* CaLi2GeSe4 (I-42m, tetragonal): AM05 computed direct band gap 1.100 eV
* HfBaP2 (R-3m, rhombohedral): r2SCAN density of states within about 0.2 eV of the Fermi energy 0.127 states/eV per atom, VRH shear modulus G 48.65 GPa, polycrystalline Young's modulus (Hill) 120.5 GPa, elastic stiffness constant C11 131.1 GPa, elastic stiffness constant C12 36.50 GPa, elastic stiffness constant C13 51.27 GPa
* TiZrHfS3Se3 (Cm, monoclinic): PBE0 strong-absorption onset (α = 10 μm⁻¹) 2.204 eV, reflectance R at λ = 589 nm 34.91 %, optical constant n at 589 nm 3.868, k at 589 nm 0.268, optical constant n at 193 nm 2.263, k at 193 nm 1.641
* SiCl3 (R-3), -2.4% biaxial strain in the (0001) plane: r²SCAN+D3(BJ) (remark: doubtful) hole conductivity effective mass (directional harmonic mean) 2.393 m_e
* Zn2HgMgTe4 (Amm2, orthorhombic): PET-MAD-S 1.6 (machine-learned potential) VRH shear modulus G 18.37 GPa, polycrystalline Young's modulus (Hill) 48.11 GPa, ν_H 0.309, aggregate compressional wave velocity V_P 3.409 km s⁻¹, v_t (polycrystal) 1.792 km s⁻¹, elastic-constant Debye temperature T_D 189.1 K
* Al2PtTi (P4/mmm, tetragonal): TPSS ΔH_f -0.71 eV atom⁻¹
* InRu4Nb3 (R-3m, rhombohedral), +1.5% biaxial strain in the (0001) plane: MACE-MPA-0 (machine-learned potential) cell volume per atom 16.4 Å3/atom
* C12H32N2S9 (C2, monoclinic): r²SCAN+D3(BJ) lowest optical-branch frequency at the BZ center (negative for an imaginary mode) -53.88 cm⁻¹, average high-frequency dielectric constant 2.923, directionally averaged long-wavelength refractive index 1.710
* CdS2O7 (P-1): SevenNet-l3i5 (machine-learned potential) cell volume per atom 16.5 Å3/atom
* MnSnCl6 (P312), on the lattice of MgSnCl6: PBEsol+DMFT highest long-lived on-site d-electron moment in the paramagnetic (PM) phase 4.816 Bohr magnetons, largest instantaneous d-electron local moment 4.836 Bohr magnetons
* BaSr2O3 (Immm), Immm order: HSE06 cell volume per atom 18.5 Å3/atom
* InSr (Pm-3m, cubic): MS1 computed bandgap 0.00 eV
* WSTe (P2/m), on the lattice of TiSTe: HSE06 computed bandgap 0.00 eV
* AlFeCu2 (Fm-3m, cubic): TM (remark: not the ground state) cell volume per atom 12.1 Å3/atom
* Cd3Zn3S5Se (P1, triclinic), on the lattice of Mg3Zn3S5Se: r2SCAN electron effective mass 0.17 m_e
* CoMnSi (I4mm, tetragonal), on the lattice of MnCoGe: AM05 density of states within about 0.2 eV of the Fermi energy 0.790 states/eV per atom, ⟨v_F⟩ 2.610 10⁵ m/s, electron spin polarization in an energy window around E_F 0.97 %, largest local magnetic moment (spin contribution) 2.002 Bohr magnetons [experiment: unstrained CoMnSi (Pnma): ordered moment 2.2 μB (for Mn, roughly, in the non-collinear state)]
* Cu2HgGeSe2Te2 (Amm2), +1.2% uniaxial strain along [100]: GAM strain energy 0.511 meV/atom, longitudinal stress in uniaxial tension (+) or compression (−) 0.559 GPa
* KNaMgCdBi2 (Pmm2): PBEsol ΔH_f -0.37 eV atom⁻¹
* WSBr4 (P-1, triclinic), at 1 GPa: rev-vdW-DF2 computed bandgap 1.10 eV
* FeTi2N (P63/mmc, hexagonal): TM (remark: doubtful) cell volume per atom 11.6 Å3/atom
* CoRu3Hf4 (Pmmm, orthorhombic), -1% biaxial strain in the (001) plane: MS0 total magnetic moment per atom 0.16 μB/atom
* MnB2 (P6/mmm, hexagonal), +2.4% uniaxial strain along [0001]: rVV10+SOC density of states within about 0.4 eV of the Fermi energy 0.285 states/eV per atom, largest local magnetic moment (spin contribution) 2.166 Bohr magnetons, largest orbital moment magnitude on any atom 0.006 Bohr magnetons [experiment: unstrained MnB2 (P6/mmm): ordered moment 2.6 μB (powder, for Mn, neutron diffraction)]
* C10H20MgO12 (P-1, triclinic), at 1 GPa: r2SCAN electron effective mass 2.01 m_e
* PbI2, sheet, -0.5% biaxial strain in its plane: LDA ionization potential (IP) 6.34 eV